Calculated properties

tetragonal platinum monosulfide, (100) in-plane biaxial strain of -3% by GFN1-xTB (tight binding) (remark: without LO-TO splitting) => highest-frequency Γ mode without LO–TO splitting 396 cm⁻¹
Tl2MnO4 (Fd-3m) by r²SCAN => net magnetic moment μ 0.00 μ_B/atom
NiPt2ZrGe4 (Pm) by RPBE => density of states within about 0.2 eV of the Fermi energy 0.500 states/eV per atom
rock-salt NaCl (Fm-3m) by r²SCAN => average volume per atom 21.8 Å3/atom; vs measured: volume 22.43 Å³/atom (298 K, diffraction)